DFT results

Measurements on SnS2 (berndtite, P-3m1) find a band gap of 2.1 eV. At the DD-PBE0 level, SnS2 in Pna21 shows a calculated energy band gap of 3.15 eV.
At the DFT-LDA level, HfIn5 in #65 shows a calculated energy band gap of 0.00 eV.
According to GGA-PBEsol, LuTlS2 in #166 (at the lattice parameters of LaTlS2) has a calculated energy band gap of 1.38 eV.
At the r2SCAN-L level, In5NP3As in #44 (-2% uniaxial strain parallel to [100]) shows a calculated energy band gap of 0.00 eV.
At the GW (G0W0 from r2SCAN) level, Na2SiSeO6 in #146 shows a calculated energy band gap of 6.02 eV.
At the PBEsol+U level, Ca2ZrMnO6 in #225 (remark: not the ground state) shows a calculated energy band gap of 1.97 eV.
According to M05-2X, lithium hexafluorostannate in #162 has a calculated energy band gap of 12.14 eV.
At the r2SCANh level, NaTaSe2 in #187 shows a calculated energy band gap of 0.94 eV.
At the HSE level, HfZr2TiO8 in #35 shows a calculated energy band gap of 4.21 eV.
Experimentally, unstrained Cd5SeTe4 (alloy, F-43m) has a band gap of 1.43 eV (photoluminescence). At the r2SCAN0 level, Cd5SeTe4 in #160 ((0001) biaxial strain, ε = -2%) shows a calculated energy band gap of 2.08 eV.
According to GGA-PBEsol, Si4C3Ge in #25 has a calculated energy band gap of 0.00 eV.
According to HSE, Al5AsSb4 in #160 ((0001) biaxial strain, ε = -1.6%) has a calculated energy band gap of 1.15 eV.